Computed values

cubic perovskite barium bismuth oxide, pressure: 4 GPa by DFT (LDA) => cell volume per atom 16 Å³ per atom; vs experiment: BaBiO3 (C2/m) at ambient pressure: volume 16.42 Å³/atom (diffraction)
Ti3SbTe6 (R-3) by PET-OMat-S (machine-learned potential) => bulk elastic modulus 33 GPa
monoclinic ordered NaSn1.5Ge0.5Te3 (C2/m) by DFT (r2SCAN) => cell volume per atom 30 Å³ per atom
tetragonal VZr8 (I4/mmm) by DFT-PBEsol => density of states within about 0.2 eV of the Fermi energy 1.557 states/eV per atom
monoclinic Pb3Cd5S7Te (Cm) by SG4 => computed minimum direct energy gap 1.688 eV
Mo4IrRhCu2 (P4/mmm), -4.5% biaxial strain in the (001) plane by PET-MAD-S 1.6 (machine-learned potential) => strain energy E_s 77.66 meV atom⁻¹, ⟨σ_∥⟩ (tension positive) -22.26 GPa
orthorhombic SnZrSi6C4Ge4 (Amm2) by hybrid DFT (HSE06) => computed bandgap 0.0 eV
C16H6F4N2O2 (P21/c) by HSE06+D3(BJ) => computed bandgap 1.7 eV